Calculations on Cu3AsP2Cl2 (Fmm2) (at 3 GPa) with rSCAN yield a calculated VBM–CBM gap of 0.00 eV.
Calculations on α-Sr3P2O8 (R-3m) (+1% uniaxial strain along [11-20]) with DFT (r2SCAN) yield a calculated VBM–CBM gap of 6.40 eV.
With DFT (LDA), we obtain for β-K2Hg3Ge2S8 (+1.5% uniaxial strain along [100]) a calculated VBM–CBM gap of 1.32 eV. Experimentally, unstrained K2Hg3Ge2S8 (C2) has a band gap of 2.7 eV.
With DFT (LDA), we obtain for LiBeP (P4/nmm) a calculated VBM–CBM gap of 1.09 eV.
Calculations on Zn5Se4Te (I-4m2) with hybrid DFT (HSE06) yield a calculated VBM–CBM gap of 2.08 eV.
With DFT (PBEsol), we obtain for a 2D sheet of scandium chloride ScCl3 a calculated VBM–CBM gap of 3.87 eV.
With hybrid DFT (HSE06), we obtain for Te3O5Se4 (Amm2) (on the lattice of W3O5Se4) a calculated VBM–CBM gap of 0.00 eV.
Calculations on the barium calcium fluoride BaCa2F6 (P-3m1) (-1.6% biaxial strain in the (0001) plane) with HSE06@PBE yield a calculated VBM–CBM gap of 8.88 eV.